First-principles data

Crystal, Symmetry, System, observed, Method, Remark, Result
L10 NiPt, "P4/mmm, no. 123", -, "Ni0.5Pt0.5 (alloy, Fm-3m): saturation moment per atom 0.22 μB (average moment per atom)", revPBE, -, net moment 0.5 μB/atom
BeHg₃Mg₃S₇, "R3m, no. 160", -, -, SevenNet-0 (machine-learned potential), -, energy of formation -0.7 eV/atom
tungsten pentoxide (W₂O₅), "Cmmm, no. 65", -, -, DFT (r2SCAN), -, density of states within about 0.2 eV of the Fermi level 0.260 states/eV per atom
Ag4C2N3F3, P-62m, -, -, PBE+D3(BJ), doubtful, lattice constant c 8.203 Å
W2MoS9, Cmmm, at 2 GPa, -, DFT (PBEsol), -, volume 27 Å³/atom
ordered BaSe₀.₅S₀.₅, "P4/mmm, no. 123", +3.6% biaxial (001) strain at constant perpendicular cell length, -, MACE-MPA-0+D3(BJ) (machine-learned potential), -, "energy relative to the unstrained cell 28.45 meV/atom; mean in-plane stress, positive in tension 3.338 GPa"
tetrairon nitride (Fe₄N), "Pm3̄m, no. 221", -, "saturation moment per atom 1.78 μB (cubic, low temperature)", DFT (PBEsol), -, net moment 1.5 μB/atom
BiClFe₂, -, isolated sheet, -, DFT (PBE), -, density of states within about 0.2 eV of the Fermi level 0.450 states/eV per atom; spin polarisation near the Fermi level 18.13 %; largest spin moment on one atom 2.457 μB
BaSrTi2O6, P4/mmm, -1% uniaxial strain along [001], -, DFT (PBEsol), doubtful, hole mass (harmonic mean over directions) 1.141 m_e
NbWS2Se2, -, "sheet, +1.5% biaxial strain in its plane", -, DFT (PBE), doubtful, work function 5.8 eV
zinc germanium nitride (ZnGeN₂), "R3m, no. 160", under 10 GPa, "ZnGeN2 (Pna21) at ambient pressure: highest zone-centre phonon 785.9 cm⁻¹ (single crystal, polarized micro-Raman)", DFT (PBEsol), without LO-TO splitting, top optical phonon 814 cm-1
PbFCl-type BaFI, -, uniaxially strained by -0.8% along [100], -, DFT (PBEsol), -, calculated smallest direct gap 3.703 eV
Al₂LaO₆Y, "R32, no. 155", (101̄0)-plane biaxial strain: -0.75%, -, DFT (PBE), -, lattice constant c 12.91 Å; density 5.866 g/cm³; mean distance to the nearest neighbour 1.994 Å; shortest distance from La to its first shell of neighbours 2.395 Å; longest distance from La to its first shell of neighbours 2.413 Å; strain normal to the (10-10) plane 0.490 %
CdMnSe₂, "C2/m, no. 12", (010)-plane biaxial strain: -0.5%, -, PET-OMat-S (machine-learned potential), -, "energy relative to the unstrained cell 0.303 meV/atom; mean in-plane stress, positive in tension -0.451 GPa"
HfO₄V, "Cm, no. 8", -, -, PET-OMat-S (machine-learned potential), without LO-TO splitting, top optical phonon 860 cm-1
Cu₃O₂Se, "P6̄m2, no. 187", under 5 GPa, -, PET-MAD-S 1.6 (machine-learned potential), -, volume 13 Å³/atom
Ag₄BrCl₄Cs₂I, "Pm, no. 6", -, -, DFT (PBEsol), -, shortest distance from Ag to its first shell of neighbours 2.554 Å; longest distance from Ag to its first shell of neighbours 2.906 Å
Co₃Cu, "P6̄m2, no. 187", strained +3.38% in shear between [11̄00] and [0001], -, DFT (r2SCAN), -, net moment 1.3 μB/atom
Ba₂LaNbO₆, "C2/m, no. 12", (100)-plane biaxial strain: -3%, -, PW91, doubtful, hole mass (harmonic mean over directions) 3.073 m_e
tungsten triselenide (WSe₃), "P4/ncc, no. 130", (001)-plane biaxial strain: -0.5%, -, PBE+D3(BJ), -, "hole mass (harmonic mean over directions) 0.569 m_e; energy relative to the unstrained cell 0.596 meV/atom; mean in-plane stress, positive in tension -0.672 GPa"
1T-niobium diselenide, "P3̄m1, no. 164", (0001)-plane biaxial strain: -1%, -, GFN1-xTB (tight binding), -, "density of states within about 0.2 eV of the Fermi level 1.181 states/eV per atom; mean Fermi velocity 2.181 10⁵ m/s; energy relative to the unstrained cell 0.767 meV/atom; mean in-plane stress, positive in tension -0.913 GPa"
ordered GeS₁.₇₅Se₀.₂₅, "R3m, no. 160", -, -, DFT (PBE), -, density 3.979 g/cm³; mean distance to the nearest neighbour 2.447 Å; lattice constant a 7.081 Å; lattice constant c 17.12 Å; mean distance from the Ge site to its 6 nearest neighbours 2.459 Å
L12 Fe3Ga, Pm-3m, -1.5% biaxial strain in the (001) plane, -, DFT (PBEsol), -, density 8.383 g/cm³; mean distance to the nearest neighbour 2.520 Å; shortest distance from Ga to its first shell of neighbours 2.520 Å; longest distance from Ga to its first shell of neighbours 2.569 Å; strain normal to the (001) plane 2.280 %
Ba₂O₆SnTi, "Fm3̄m, no. 225", -, -, DFT (r2SCAN), -, calculated smallest direct gap 3.231 eV
MoS2, -, "sheet, +1.5% uniaxial strain in its plane, at right angles to a shortest lattice vector", -, SCAN, -, ionization energy 6.1 eV
AgCuNi₄Sn₂, "R3̄m, no. 166", (101̄0)-plane biaxial strain: +1.5%, -, DFT (PBE), -, lattice constant a 4.259 Å; lattice constant c 21.53 Å; density 9.334 g/cm³; mean distance to the nearest neighbour 2.592 Å; shortest distance from Sn to its first shell of neighbours 2.588 Å; longest distance from Sn to its first shell of neighbours 3.111 Å
Mg4S3Te, Pm, "+2.25% uniaxial strain along [010], other dimensions held", -, SCAN, -, hole mass (harmonic mean over directions) 0.735 m_e
TiSiC2, P3m1, -, -, PW91, doubtful: it includes the strain energy of another functional's geometry, energy of formation -0.2 eV/atom
HfN₂Nb, "P6̄m2, no. 187", -, -, MACE-MPA-0 (machine-learned potential), -, elastic constant C44 64.69 GPa; Poisson's ratio (Hill average) 0.371; longitudinal speed of sound in a polycrystal 5.142 km/s; transverse speed of sound in a polycrystal 2.330 km/s; elastic Debye temperature 332.2 K
MoS₃SeTa, "P3m1, no. 156", -, -, rev-vdW-DF2, -, lattice constant a 3.276 Å; lattice constant c 12.44 Å; density 6.489 g/cm³; mean distance to the nearest neighbour 2.466 Å; shortest distance from Ta to its first shell of neighbours 2.451 Å; longest distance from Ta to its first shell of neighbours 2.586 Å
IKPtS₆, "P3̄1m, no. 162", -, -, DFT (PBE), doubtful: it includes the strain energy of another functional's geometry, energy relative to the P312 order 9.110 meV/atom
Pb₂SSeSn₂Te₂, "Pm, no. 6", (001)-plane biaxial strain: -1%, -, PET-OMAD-S (machine-learned potential), -, "energy relative to the unstrained cell 0.905 meV/atom; mean in-plane stress, positive in tension -0.497 GPa"